First-principles data

Q: What does MS-PBEl give for TiRu5Al4 (P4/mmm)?
A: The ΔH_f is -0.75 eV/atom.

Q: What does r2SCAN give for Nb7Sn (I4/mmm)?
A: The incompressibility is 167 GPa.

Q: What does DD-RSH-CAM give for ordered RbI1.5Br0.5 (C2/m)?
A: The calculated E_gap is 4.25 eV.

Task: estimate the r2SCAN result for LaHfNO2 (Pmma) (under 7.5 GPa).
Answer: electron band mass 0.53 m_0

Task: estimate the PET-OMat-S (machine-learned potential) result for Hf2PtNiSi4 (Pm).
Answer: minimum optical phonon frequency ω_min at the Γ point (imaginary modes negative) 73.39 cm⁻¹

Task: estimate the PBEsol+DMFT result for rhombohedral LaNiO3 ((0001) plane strained biaxially by +1.5%).
Answer: calculated E_gap 0.00 eV
Experimentally, unstrained LaNiO3 (R-3c) has a band gap of 0 eV (a metal, no gap).

Task: estimate the r²SCAN+rVV10 result for Mo2SSe3 (P3m1).
Answer: ΔH_f -0.82 eV/atom

Task: estimate the PET-OMat-S (machine-learned potential) result for Co5Ga3 (Cmmm).
Answer: cell volume per atom 11.7 A^3/atom

Q: What does PBEsol+D3(BJ) give for Mg3HgTeSe3 (Imm2)?
A: The electron band mass is 0.14 m_0.

Task: estimate the r2SCAN result for Sc4TaNbCo6 (I4/mmm).
Answer: S-wave velocity of the polycrystalline material 3.142 km s⁻¹ and Debye temperature derived from elastic moduli 419.5 K

Task: estimate the HSE06 result for SrAu3Pb (P4/nmm).
Answer: mean density of states in a window of roughly ±0.2 eV centred on E_F 0.365 states/eV per atom

Task: estimate the MEAM (force field) result for MnCoNi2 (Pmmm) ((001) plane strained biaxially by -0.75%).
Answer: cell volume per atom 11.2 A^3/atom

Q: What does r²SCAN+D3(BJ) give for C6H4ClNO (P21) (remark: doubtful)?
A: The lattice constant b is 3.736 Å.

Task: estimate the HSE06 result for Mo6SnGa (P4/mmm).
Answer: ΔH_f 0.20 eV/atom

Q: What does PBEsol give for NpNi2Pb2 (I4/mmm)?
A: The mean density of states in a window of roughly ±0.4 eV centred on E_F is 2.116 states/eV per atom and the largest single-site spin moment (m_max) is 3.971 μB.

Q: What does MACE-MPA-0 (machine-learned potential) give for MnOs4Co2Pd (I4/mmm)?
A: The second-order elastic constant C11 is 169.9 GPa, the second-order elastic constant C12 is 361.5 GPa, the second-order elastic constant C13 is 249.9 GPa, the second-order elastic constant C33 is 362.2 GPa and the second-order elastic constant C44 is 176.7 GPa.

Task: estimate the bond-order (force field) result for wurtzite ZnTe (P63mc) (-0.8% biaxial strain in the (10-10) plane).
Answer: strain energy 1.018 meV per atom and average in-plane stress (tensile positive) -0.758 GPa

Task: estimate the SevenNet-l3i5 (machine-learned potential) result for La3Cu4Al4 (I-43m).
Answer: polycrystalline longitudinal sound velocity 4.207 km s⁻¹, S-wave velocity of the polycrystalline material 1.980 km s⁻¹ and Debye temperature derived from elastic moduli 241.9 K

Q: What does LDA give for Mn2GeCl6 (P-31m)?
A: The magnetic moment per atom is 1.11 Bohr magnetons per atom.

Task: estimate the LAK result for CoNiAl12 (P-1) (+1.2% strain applied along the [001] axis).
Answer: mean density of states in a window of roughly ±0.4 eV centred on E_F 0.374 states/eV per atom

Q: What does PET-MAD-S 1.6 (machine-learned potential) give for CaYAu2Ga4 (Amm2)?
A: The cell volume per atom is 19.3 A^3/atom.

Task: estimate the r²SCAN+D3(BJ) result for C19H15NO6S4 (P-1) (under 0.5 GPa) (remark: doubtful: the cell isn't fully relaxed).
Answer: minimum optical phonon frequency ω_min at the Γ point (imaginary modes negative) 25.74 cm⁻¹

Task: estimate the r2SCAN result for Sc2TiO5 (Cmcm) ((001) plane strained biaxially by +2.4%) (remark: doubtful: two programs disagree under PBEsol).
Answer: electron band mass 6.70 m_0

Q: What does PBEsol give for MgHg5Se2Te4 (P3m1)?
A: The second-order elastic constant C44 is 10.58 GPa, the Voigt-Reuss-Hill Poisson ratio ν_VRH is 0.365, the polycrystalline longitudinal sound velocity is 2.881 km s⁻¹, the S-wave velocity of the polycrystalline material is 1.327 km s⁻¹ and the Debye temperature derived from elastic moduli is 139.4 K.